Calculated properties

formula  space group  system  functional  remark  result  experiment
C$_{13}$Si$_3$  P3m1, no. 156  -  MACE-MPA-0 (machine-learned potential)  -  lowest optical phonon at the zone centre (negative if imaginary) 62.19 cm⁻¹  -
NbMoCN  P3m1, no. 156  -1.2% (0001) biaxial strain  r²SCAN  -  density of states within about 0.2 eV of the Fermi level 0.261 states/eV per atom  -
CsCl-type lithium auride  -  -  r2SCAN+rVV10  -  density of states within about 0.2 eV of the Fermi level 0.222 states/eV per atom  -
beta-lithium gallium oxide  -  -  r²SCAN  -  calculated smallest direct gap 3.976 eV  band gap = 5.2 eV
TiTaCo$_6$  P4/mmm, no. 123  -  LDA  doubtful: it includes the strain energy of another functional's geometry  formation energy -0.29 eV per atom  -
Ir$_2$Si  P6$_3$/mmc, no. 194  10 GPa  WC  -  calculated band gap 0.00 eV  -
VPtSi  P$\bar{6}$2m, no. 189  -  vdW-DF-C09  not the ground state  density of states within about 0.2 eV of the Fermi level 0.653 states/eV per atom; spin polarisation near the Fermi level 18.74 %; largest spin moment on one atom 1.067 μB  -
lead monoxide  -  freestanding sheet, +0.5% uniaxial strain along the shortest lattice vector  PBE+D3(BJ)  -  ionization energy 4.76 eV  -
FeCoSn$_2$  P6/mmm, no. 191  -  PBE  -  formation energy -0.06 eV per atom  -
β-molybdenum disilicide  -  +1.2% (0001) biaxial strain  PET-OMAD-S (machine-learned potential)  -  energy relative to the unstrained cell 4.240 meV/atom; mean in-plane stress, positive in tension 4.157 GPa  -
PSbO$_4$  Cmmm, no. 65  -  PBEsol  without LO-TO splitting  highest zone-center phonon 758 cm⁻¹  PSbO4 (monoclinic layered, P21/m): highest zone-centre phonon = 1053 cm⁻¹ (powder, 300 K, Raman scattering)
CaZrNi$_6$Si$_4$  P6/mmm, no. 191  -  MACE-MPA-0 (machine-learned potential)  -  lowest optical phonon at the zone centre (negative if imaginary) 69.39 cm⁻¹  -
ordered InSe$_{0.5}$S$_{0.5}$  -  freestanding sheet  PBE+D3(BJ)  doubtful: it includes the strain energy of another functional's geometry  formation energy -0.46 eV per atom  -
Ge$_2$Ga$_2$Te$_5$  Cm, no. 8  -  LDA  doubtful: it includes the strain energy of another functional's geometry  formation energy -0.07 eV per atom  -
Tl3TaSe4  I-43m  on the lattice of Tl3VSe4  PBEsol  -  static dielectric constant 18.8  -
CdHg$_5$Te$_6$  C2, no. 5  +1% (001) biaxial strain  LDA  -  hole mass (harmonic mean over directions) 0.646 m_e; energy relative to the unstrained cell 1.346 meV/atom; mean in-plane stress, positive in tension 0.728 GPa  -
BaFe2P2O8  P-1  -  r²SCAN  -  lattice constant a 4.781 Å; lattice constant b 4.793 Å; lattice constant c 8.301 Å; density 4.572 g/cm³; mean distance to the nearest neighbour 1.717 Å; shortest distance from Ba to its first shell of neighbours 2.825 Å  -
ordered Hf$_{0.5}$Zr$_{0.5}$O$_2$  P2$_1$/m, no. 11  uniaxially strained by -1% along [100]  LDA  -  electron effective mass 0.78 electron masses  -
MoAg  Pmma, no. 51  -  EAM (force field)  -  lowest optical phonon at the zone centre (negative if imaginary) 61.46 cm⁻¹  -
Mn$_3$Ru$_3$Ge$_2$  Amm2, no. 38  -  vdW-DF-cx  doubtful: it includes the strain energy of another functional's geometry  formation energy 0.01 eV per atom  -
FeMn3Zn4  P4/mmm  +2% biaxial strain in the (001) plane  PBEsol  -  magnetic moment 1.33 μB per atom  -
CsB$_2$C$_6$  Amm2, no. 38  -  PBE  -  formation energy -0.09 eV per atom  -
Bi2TeSe  P3m1  on the lattice of Sb2TeSe  HSE06  doubtful: the step to a band edge, which was taken from another method's bands, may not hold here  calculated band gap 0.24 eV  -
ordered Sc$_{0.25}$In$_{0.5}$Al$_{0.25}$N  P3m1, no. 156  constrained to the ScIn$_2$GaN$_4$ lattice  LDA  -  calculated band gap 0.99 eV  -
ordered Hf$_{0.5}$Ti$_{0.5}$O$_2$  P$\bar{4}$m2, no. 115  12 GPa  HSE06  -  calculated band gap 3.97 eV  Hf0.5Ti0.5O2 (orthorhombic, Pbcn): optical gap = 3.42 eV (film, annealed, indirect allowed transition, XPS Hf:Ti 0.38:0.62, optical absorption)
Ga4AlP2As3  R3m  -0.75% biaxial strain in the (0001) plane  PBE  -  calculated smallest direct gap 0.999 eV  -
CaF2-type nickel disilicide  -  uniaxially strained by -3% along [001]  PBE  -  lowest optical phonon at the zone centre (negative if imaginary) 297.8 cm⁻¹  -
HfPbSiGeO$_8$  Imm2, no. 44  -  WC  -  calculated band gap 0.77 eV  -
2H-cuprous aluminate  P6$_3$/mmc, no. 194  biaxially strained by +2% in the (0001) plane, cell otherwise fixed  PBEsol  -  energy relative to the unstrained cell 7.651 meV/atom  -
ScN  F-43m  on the lattice of InN  PBEsol  -  shear modulus (Hill average) 47.95 GPa; Young's modulus (Hill average) 124.9 GPa; elastic constant C11 143.7 GPa; elastic constant C12 86.65 GPa; elastic constant C44 67.90 GPa  -
LN  Pm$\bar{3}$m, no. 221  -  PBEsol  -  volume 12.1 Å³ per atom  LiNbO3 (R3c): volume = 10.62 Å³/atom (diffraction)
potassium diiodoargentate  P$\bar{3}$m1, no. 164  -  HSE06@PBE  -  calculated smallest direct gap 3.435 eV  -